Simulation summary

Pb5SnS5Se in P3m1, under biaxial strain of +2.4% in the (0001) plane | PET-MAD-S 1.6 (machine-learned potential) (remark: without LO-TO splitting) | highest zone-center phonon: 237 cm⁻¹
NbSnS2Se2 in P-3m1, biaxially strained by +2.4% in the (0001) plane, cell otherwise fixed | r2SCAN+D3(BJ) (remark: without LO-TO splitting) | highest zone-center phonon: 350 cm⁻¹
KSnFI2 in P2_1/m, under biaxial strain of +3% in the (001) plane | SevenNet-l3i5+D3(BJ) (machine-learned potential) (remark: doubtful: it relaxed to a cell whose proportions differ from the given one's by over 8%; without LO-TO splitting) | highest zone-center phonon: 327 cm⁻¹
CaGeAs2O8 in C2/m | MACE-MPA-0 (machine-learned potential) (remark: without LO-TO splitting) | highest zone-center phonon: 894 cm⁻¹
Mg2GeO4 in Fd-3m, -1.5% uniaxial strain along [001] | vdW-DF2 (remark: without LO-TO splitting) | highest zone-center phonon: 686 cm⁻¹; vs measured: unstrained Mg2GeO4 (Fd-3m): highest zone-centre phonon = 777 cm⁻¹ (powder, Raman)
Ba2Ag2SeTeF2 in P4mm | DFT (r2SCAN) (remark: without LO-TO splitting) | highest zone-center phonon: 255 cm⁻¹
Al3GaSb2Bi2 in Fmm2 | DFT (r2SCAN) (remark: without LO-TO splitting) | highest zone-center phonon: 319 cm⁻¹
CrB-type tantalum monoboride, [100]–[010] shear strain: +1.5% | HSE03 (remark: without LO-TO splitting) | highest zone-center phonon: 604 cm⁻¹